triclinic PbSbF7 (space group P-1, no. 2) by r2SCAN+rVV10 -> volume 14 Å³ per atom
orthorhombic YCu2ScTe4 (space group Cmm2, no. 35) by PBEsol -> volume 25 Å³ per atom
Li3YBr6 (space group C2/c) by r2SCAN+rVV10 -> volume 26 Å³ per atom
cubic Cs2HgTiF6 (space group Fm-3m, no. 225) by r2SCAN+U -> volume 22 Å³ per atom
monoclinic Li5SbO5 (space group C2/m, no. 12) by PBE -> volume 10 Å³ per atom [measured: volume = 9.64 Å³/atom (diffraction)]
tetragonal CuGa2Se4 (space group P-42m, no. 111) by r2SCAN -> volume 23 Å³ per atom
orthorhombic BaAg4TeSe2 (space group Cmcm, no. 63) by r2SCAN+rVV10 -> volume 25 Å³ per atom
EuTl2 (space group P63/mmc) by r2SCAN -> volume 30 Å³ per atom [measured: volume = 29.14 Å³/atom (diffraction)]
tetragonal Na3Mn2Co2P4 (space group I4mm, no. 107) by r2SCAN -> volume 16 Å³ per atom
orthorhombic Ag2Te (space group Cmcm, no. 63) by PBE -> volume 28 Å³ per atom [measured: Ag2Te (P21/c): volume = 22.56 Å³/atom (297 K, diffraction)]
TlCrF3 (space group I4/mcm) by r2SCAN -> volume 15 Å³ per atom
orthorhombic NaRh2B2 (space group Fddd, no. 70) by r2SCAN -> volume 14 Å³ per atom
CoMn2TeO6 (space group R3) by r2SCAN+U -> volume 11 Å³ per atom
trigonal Ba3TeS2 (space group P-3m1, no. 164) by r2SCAN+rVV10 -> volume 36 Å³ per atom
tetragonal RuInGa2 (space group P42/mnm, no. 136) by r2SCAN -> volume 19 Å³ per atom
cubic Li2AgBi (space group F-43m, no. 216) by r2SCAN -> volume 20 Å³ per atom [measured: volume = 19.10 Å³/atom (diffraction)]
TaVB4 (space group P6/mmm) by PBE -> volume 9 Å³ per atom
TlAu(CN)2 (space group R-3m) by r2SCAN -> volume 23 Å³ per atom
tetragonal CsAgTe2 (space group P4/nmm, no. 129) by r2SCAN -> volume 36 Å³ per atom
tetragonal LiY(BH4)4 (space group P-42m, no. 111) by r2SCAN+rVV10 -> volume 9 Å³ per atom
AcMg2FeH8 (space group P-3m1) by r2SCAN -> volume 10 Å³ per atom
rhombohedral Rh3PdSi4 (space group R3, no. 146), nonmagnetic calculation by r2SCAN -> volume 13 Å³ per atom
triclinic Ba3Al2O6 (space group P-1, no. 2) by r2SCAN -> volume 18 Å³ per atom
triclinic K4SnSb2F14 (space group P-1, no. 2) by r2SCAN -> volume 16 Å³ per atom [measured: volume = 16.50 Å³/atom (298 K, diffraction)]
tetragonal Hf4Ti2SbAs2 (space group I-4m2, no. 119) by r2SCAN -> volume 19 Å³ per atom
orthorhombic Ba3ZrO5 (space group Immm, no. 71) by HSE06 -> volume 18 Å³ per atom
orthorhombic ZnBe3O4 (space group Pmn21, no. 31) by HSE06 -> volume 8 Å³ per atom
hexagonal WB5 (space group P-6m2, no. 187) by PBE -> volume 8 Å³ per atom
cubic Sr2ZrGeO6 (space group Fm-3m, no. 225) by r2SCAN -> volume 12 Å³ per atom
trigonal Mn3Nb6O11 (space group P-3m1, no. 164) by r2SCAN -> volume 12 Å³ per atom
cubic Ca2IrAu (space group Fm-3m, no. 225) by r2SCAN -> volume 21 Å³ per atom
monoclinic KScBr4 (space group P2/c, no. 13) by r2SCAN -> volume 35 Å³ per atom